Formula; Space group; experimental value; Method; Remark; E_f [eV/atom]
Ga2AlP2As; P3m1, trigonal; -; PBE; -; -0.4
ordered Sc0.875Al0.125N; C2/m, monoclinic; -; PET-OMat-S (machine-learned potential); -; -1.8
CdSnGe2O4; Cm, monoclinic; -; LDA; doubtful: it includes the strain energy of another functional's geometry; -1.3
nickel monosilicide; Pmmn, orthorhombic; NiSi (Pnma): formation enthalpy -89.6 kJ/mol (298 K); PBE; -; -0.5
PtCuGe2; Pnnm; -; PBE; -; -0.2
CdTiO3; Pnma; CdTiO3 (R-3): formation enthalpy -1231 kJ/mol (298 K, Barin's thermochemical tables); LDA; doubtful: it includes the strain energy of another functional's geometry; -2.5
KInCu2O4; Amm2, orthorhombic; -; PBE; doubtful: it includes the strain energy of another functional's geometry; -0.8
NaAuB2Te4; I422, tetragonal; -; PBE; -; 0.1
In2GaN2As; Imm2; -; PBEsol; -; -0.1
olivine-type LiCdPO4; -; -; PBE; doubtful: it includes the strain energy of another functional's geometry; -2.1
Pd2NiSi6; I4/mmm, tetragonal; -; PBEsol; -; -0.3
FeCo2NiB4; Pm, monoclinic; -; r²SCAN; doubtful: it includes the strain energy of another functional's geometry; -0.3